{"formula": "PaMnSi2", "sg": "Pnma", "case": "(010) slab", "xc": "r²SCAN+rVV10", "surface energy per unit area [J m-2]": 1.77}
{"formula": "Eu3InO", "sg": "Pm-3m", "case": "(211) surface", "xc": "DFT (r2SCAN)", "surface energy per unit area [J m-2]": 0.81}
{"formula": "SrCu2GeS4", "sg": "P3221", "xc": "hybrid DFT (HSE06)", "calculated electronic band gap [eV]": 2.37, "experimental value": "SrCu2GeS4 (trigonal): band gap 2.8 eV"}
{"formula": "MgCoGe", "sg": "P4/nmm", "xc": "DFT (r2SCAN)", "heat of formation [eV atom⁻¹]": -0.21}
{"formula": "AuCd7Sb16", "sg": "I222", "xc": "r²SCAN+rVV10", "volume [Å^3/atom]": 30.9}
{"formula": "CePd2Ga3", "sg": "P6/mmm", "case": "(21-30) surface", "xc": "DFT (r2SCAN)", "surface energy per unit area [J m-2]": 1.23}
{"formula": "Mg32Nb15VO72", "sg": "P3", "xc": "DFT (r2SCAN)", "mass per unit volume [g/cm3]": 4.36, "formation energy ΔE_cp relative to the most competing phases [meV/atom]": 5, "crystal binding energy relative to isolated atoms [eV atom⁻¹]": 5.99}
{"formula": "Fe3Se4S2", "sg": "Pm", "xc": "DFT (r2SCAN)", "heat of formation [eV atom⁻¹]": -0.34}
{"formula": "FeO", "sg": "C2/c", "xc": "r²SCAN+U", "heat of formation [eV atom⁻¹]": -1.43, "experimental value": "FeO (Fm-3m): formation enthalpy -272 kJ/mol (powder, tabulated thermochemical value)"}
{"formula": "Ti2PdCu2", "sg": "P4/nmm", "case": "(110) surface", "xc": "the study of adsorption in HSE06 (starting from r²SCAN's structures)", "HSE06 adsorption energy of Cl [eV]": -2.304}
{"formula": "Y12Co6Ag", "sg": "Im-3", "xc": "DFT (r2SCAN)", "maximum on-site magnetic moment [μB]": 0.91, "net magnetization [T]": 0.02, "spin polarization ratio at the Fermi energy (absolute value) [%]": 38, "energetic preference for ferromagnetism over the lowest-lying alternative ordering [meV per magnetic atom]": 10}
{"formula": "TmTaC2", "sg": "R-3m", "xc": "DFT (r2SCAN)", "heat of formation [eV atom⁻¹]": -0.74}